GaBa<sub>2</sub>Se [Cmcm, orthorhombic] was studied in PET-MAD-S 1.6 (machine-learned potential), where its volume equals 36.6 Å³/atom.
Ga<sub>2</sub>CoMgCa [P4/mmm, tetragonal] was studied in LDA (remark: doubtful: the smearing may have much effect on the result), where its largest spin moment on one atom equals 0.000 μB.
Within SCAN, CB4Cl6O [R3m] is found to have a computed band gap of 4.54 eV.
Ga<sub>3</sub>B<sub>2</sub>As<sub>4</sub>Sb [Cm, monoclinic] was studied in HSE06, where its computed band gap equals 1.26 eV.
Al<sub>4</sub>ZrHf [F-43m, cubic] was studied in MGGAC, where its reflectance at 589 nm equals 57.14 %, its refractive index at 589 nm equals 4.039, its extinction coefficient at 589 nm equals 3.508, its refractive index at 193 nm equals 1.321 and its extinction coefficient at 193 nm equals 2.421.
Ca2Ta2O7 [Fd-3m] (-0.5% uniaxial strain along [110]) was studied in HSE06, where its volume equals 12.9 Å³/atom. Measurements on unstrained Ca2Ta2O7 (Fd-3m) find a volume of 12.67 Å³/atom (diffraction).
Within HSE06+D3(BJ), C<sub>2</sub>H<sub>2</sub>N<sub>2</sub>S<sub>2</sub> [Pbca, orthorhombic] (at 4.5 gigapascals) is found to have a lowest optical phonon at the zone centre (negative if imaginary) of 44.83 cm⁻¹.
AgLaKFrCl<sub>6</sub> [F-43m, cubic] was studied in SCAN, where its hole mass (harmonic mean over directions) equals 0.935 m_e.